Calculated properties

Formula	Symmetry	Method	Formation energy [eV/atom]	lab value
RuIr2Zn	P-6m2	DFT (PBE)	-0.08	-
WSeS	R-3m	r2SCAN+rVV10	-0.74	-
BiSn2Se2I3	P21/c	r2SCAN+rVV10	-0.48	-
potassium tetrachloridoferrate(III)	I-4	r2SCAN+U	-1.47	-
TaVMn	Imma	DFT (PBEsol)	-0.23	-
La2SnTe3	P42/nmc	r2SCAN+rVV10	-1.53	-
CsCa2InBr6	R3	r2SCAN+rVV10	-1.94	-
bismuth telluride chloride	P3m1	r2SCAN+D4	-0.71	BiTeCl (P63mc): formation enthalpy -165.2 kJ/mol (298 K, from decomposition vapour pressure data)